Calculated properties

| formula | space group | case | theory | remark | atomic volume [Å³ per atom] | experiment |
|---|---|---|---|---|---|---|
| Ti6AgTe2 | P-62m | - | hybrid DFT (HSE06) | - | 18 | - |
| Ga₂In₃N₅ | I4̄m2 | - | DFT-PBEsol | - | 14 | - |
| CuAu₄ | I4/mmm | - | PET-OMat-S (machine-learned potential) | - | 17 | - |
| Al₄MoTi | Amm2 | - | DFT (r2SCAN) | - | 15 | - |
| Sr₅BaS₂Se₄ | C2/m | - | r2SCAN+D3(BJ)+SOC | - | 30 | - |
| CoVTi₄ | P4/mmm | - | DFT (r2SCAN) | - | 15 | - |
| PdNb₆W | I4/mmm | - | DFT-PBEsol | - | 17 | - |
| Ga₄NP₃ | Pmm2 | - | r2SCAN+SOC | - | 18 | - |
| silicon(IV) selenide | C222₁ | - | DFT (r2SCAN) | - | 29 | SiSe2 (Ibam): volume = 28.25 Å³/atom (diffraction) |
| PdP₂O₆ | Pmna | - | DFT (r2SCAN) | - | 14 | volume = 13.41 Å³/atom (diffraction) |
| Al₂Co₃Nb | P4/mmm | P = 5 GPa | DFT (r2SCAN) | - | 12 | - |
| P₂OS₂ | Cmc2₁ | - | optPBE-vdW | - | 21 | - |
| Lu₂NS | R3m | - | DFT (r2SCAN) | - | 16 | - |
| magnesium selenide | P2₁/m | P = 1.5 GPa | DFT (r2SCAN) | - | 23 | - |
| Au8SF6 | R-3 | - | DFT-PBEsol | - | 16 | - |
| monostrontium ruthenate | I4/mcm | ε_[001] = -1%, uniaxial | hybrid DFT (HSE06) | - | 12 | unstrained SrRuO3 (Pnma): volume = 12.08 Å³/atom (diffraction) |
| B19 IrMo | - | biaxially strained by +1% in the (001) plane | vdW-DF2 | - | 16 | unstrained IrMo (Pmma): volume = 14.64 Å³/atom (diffraction) |
| TiRb₂Cl₂I₄ | C2/m | - | DFT (r2SCAN) | - | 37 | - |
| CdTa₂C | P6₃/mmc | - | rev-vdW-DF2 | - | 15 | - |
| SnIn₂ZnO₆ | R3 | ε_[0001] = +2.4%, uniaxial | DFT-PBEsol | - | 12 | - |
| ZnBeSe₂ | R3m | - | DFT (LDA) | - | 19 | - |
| Au₃Ta | P4/mmm | - | DFT (r2SCAN) | - | 17 | - |
| Mg2CdZn2O5 | R3m | - | DFT-PBEsol | - | 13 | - |
| CdRb₃H₅ | I4/mcm | - | mBEEF | - | 23 | - |
| AuPdYMg | F4̄3m | - | DFT (r2SCAN) | - | 20 | - |
| TaTi | P4/mmm | - | MACE-MPA-0 (machine-learned potential) | doubtful: it relaxed to a cell whose proportions differ from the given one's by over 8% | 17 | - |
| RbK₃Cs₄Te₄ | P4̄3m | - | DFT (r2SCAN) | - | 54 | - |
| AuSr₂Sb | Amm2 | - | AM05 | - | 31 | - |
| MgCd3S2Se2 | R3m | - | hybrid DFT (HSE06) | - | 21 | - |
| SnSi₅ | Imm2 | - | DFT-PBEsol | - | 22 | - |
| AlInPSb | Pm | - | PET-OMat-S (machine-learned potential) | - | 28 | - |
| AlHg₂CuSe₄ | I4̄ | - | DFT (r2SCAN) | - | 25 | - |